* Mg7Ta (Fm-3m, #225), +3% [001] uniaxial strain: DFT (PBE) volume per atom 21 Å³ per atom
* WSiC2 (R3m, #160), +2.25% [0001] uniaxial strain: DFT (PBEsol) volume per atom 12 Å³ per atom
* NaNbO3 (Amm2, #38): DFT (PBE) volume per atom 13 Å³ per atom [experimental value: NaNbO3 (Pbcm): volume 11.92 Å³/atom (diffraction)]
* TiTaRu2 (P4/mmm, #123), under an applied pressure of 8 GPa: DFT (PBEsol) volume per atom 14 Å³ per atom